We ran r2SCAN+rVV10 on Rb3SrCu2Cl9 (P-3m1) and found that its valence-band hole effective mass within the ab plane is 2.0 mₑ and its mh* along c is 6.1 mₑ.

We ran r2SCAN meta-GGA on GdCmV2O8 (I-4m2) and found that its valence-band hole effective mass within the ab plane is 27 mₑ and its mh* along c is 5.6 mₑ.

When SrAtF (P4/nmm) is calculated with r2SCAN+rVV10, the valence-band hole effective mass within the ab plane is 0.63 mₑ.

We ran r2SCAN+rVV10 on C6H13Cl2NO (P-1) and found that its hole mass along the a-axis is 1.1 mₑ and its hole effective mass mh* at 7° from [001] is 13 mₑ.

We ran r2SCAN meta-GGA on TlAg(SO4)2 (C2/m) and found that its hole mass mh at 12 degrees from [10−1] is 3.9 mₑ, its mh* (∥ b) is 4.0 mₑ and its hole mass mh at 18 degrees from [101] is 22 mₑ.

When K2PbF6 (P-3m1) is calculated with r2SCAN meta-GGA, the valence-band hole effective mass within the ab plane is 5.4 mₑ and the mh* along c is 11 mₑ.

We ran r2SCAN+rVV10 on As2Se3 (P-1) and found that its hole mass mh at 2 degrees from [101] is 0.56 mₑ, its hole effective mass at 12° from the normal to the ac plane is 1.1 mₑ and its hole band mass in a direction inclined at 21° to [100] is 2.8 mₑ.

We ran r2SCAN+U on RbMoO(PO4)Cl (P4/nmm) and found that its valence-band hole effective mass within the ab plane is 4.4 mₑ.

We ran r2SCAN meta-GGA on Ba3SrTi4O12 (I4mm) and found that its valence-band hole effective mass within the ab plane is 1.0 mₑ.

We ran r2SCAN meta-GGA on Ba3TeO6 (R-3) and found that its valence-band hole effective mass within the ab plane is 5.6 mₑ and its mh* along c is 6.8 mₑ.

We ran r2SCAN+rVV10 on MgMnTe2 (R3m) and found that its valence-band hole effective mass within the ab plane is 0.63 mₑ and its mh* along c is 20 mₑ.

When C5H4N2O5Pb (P21/c) is calculated with r2SCAN+rVV10, the mh* (∥ b) is 3.2 mₑ, the hole effective mass mh* at 5° from [001] is 5.6 mₑ and the effective hole mass along a direction tilted 5° from the normal to the b–c plane is 8.0 mₑ.

We ran r2SCAN meta-GGA on Ga4Al2O9 (P-3c1) and found that its valence-band hole effective mass within the ab plane is 2.4 mₑ and its mh* along c is 2.3 mₑ.

When ZnBeSe2 (Pmc21) is calculated with r2SCAN meta-GGA, the hole mass along the a-axis is 0.29 mₑ, the mh* along c is 1.5 mₑ and the mh* (∥ b) is 1.5 mₑ.

When AgCuZrS3 (Pnma) is calculated with r2SCAN meta-GGA, the mh* (∥ b) is 0.35 mₑ and the hole mass along the a-axis is 0.86 mₑ.

We ran r2SCAN meta-GGA on Li4SnGeO6 (C2) and found that its m* of holes at 17° from the normal to (001) is 1.9 mₑ, its mh* (∥ b) is 2.4 mₑ and its hole band mass in a direction inclined at 17° to [100] is 3.9 mₑ.

When LiBaB9O15 (R3c) is calculated with r2SCAN meta-GGA, the valence-band hole effective mass within the ab plane is 31 mₑ and the mh* along c is 16 mₑ.

When RbBiIn2Br6 (R3) is calculated with r2SCAN+rVV10, the valence-band hole effective mass within the ab plane is 3.2 mₑ and the mh* along c is 14 mₑ.

When C13H11N3O (P-1) is calculated with r2SCAN+rVV10, the effective hole mass along a direction tilted 6° from the normal to the b–c plane is 7.7 mₑ, the effective mass of holes at 6° to the b-axis is 23 mₑ and the m* of holes at 4° from the normal to (001) is 50 mₑ.

We ran r2SCAN meta-GGA on AgZn2GaSe4 (I-42m) and found that its valence-band hole effective mass within the ab plane is 0.83 mₑ and its mh* along c is 0.78 mₑ.

When MgWO4 (I41/amd) is calculated with r2SCAN meta-GGA, the valence-band hole effective mass within the ab plane is 5.9 mₑ and the mh* along c is 2.8 mₑ.

We ran r2SCAN+rVV10 on C13H11BrO2 (P21) and found that its mh* (∥ b) is 4.0 mₑ, its hole effective mass mh* at 4° from [001] is 11 mₑ and its effective hole mass along a direction tilted 4° from the normal to the b–c plane is 23 mₑ.

When Ba2AcNbO6 (R-3) is calculated with r2SCAN meta-GGA, the valence-band hole effective mass within the ab plane is 2.0 mₑ and the mh* along c is 2.9 mₑ.

We ran r2SCAN+rVV10 on ZnGaAlTe3Se (P1) and found that its hole mass mh at 27 degrees from [110] is 0.33 mₑ, its hole mass mh at 17 degrees from [1−1−1] is 0.52 mₑ and its hole mass mh at 15 degrees from [1−11] is 2.4 mₑ.

When SrCaMnTiO6 (P4mm) is calculated with r2SCAN+U, the valence-band hole effective mass within the ab plane is 1.1 mₑ and the mh* along c is 30 mₑ.

When Na2FeF5 (C2/c) is calculated with r2SCAN+U, the hole band mass in a direction inclined at 2° to [100] is 34 mₑ and the mh* (∥ b) is 46 mₑ.

When C20H14OS (P21/m) is calculated with r2SCAN+rVV10, the mh* (∥ b) is 1.9 mₑ, the effective hole mass along a direction tilted 8° from the normal to the b–c plane is 5.9 mₑ and the hole effective mass mh* at 8° from [001] is 8.3 mₑ.

We ran r2SCAN meta-GGA on SrNb2O4 (Pbcm) and found that its hole mass along the a-axis is 0.62 mₑ, its mh* along c is 0.66 mₑ and its mh* (∥ b) is 0.82 mₑ.

When InTe (R3m) is calculated with r2SCAN+rVV10, the valence-band hole effective mass within the ab plane is 0.99 mₑ and the mh* along c is 0.097 mₑ. Experimentally, InTe (I4/mcm) has a hole mass of 0.2 m_e (in the basal plane, ARPES) and a hole mass of 2 m_e (along c, ARPES).

We ran r2SCAN meta-GGA on RbBe2PH2 (Cmcm) and found that its hole mass along the a-axis is 0.59 mₑ, its mh* along c is 1.7 mₑ and its mh* (∥ b) is 5.9 mₑ.

We ran r2SCAN+rVV10 on Cs2NbCl6 (I4/mmm) and found that its valence-band hole effective mass within the ab plane is 6.9 mₑ.

We ran r2SCAN meta-GGA on Ta2Co2AlSb (I-42d) and found that its valence-band hole effective mass within the ab plane is 0.63 mₑ and its mh* along c is 2.0 mₑ.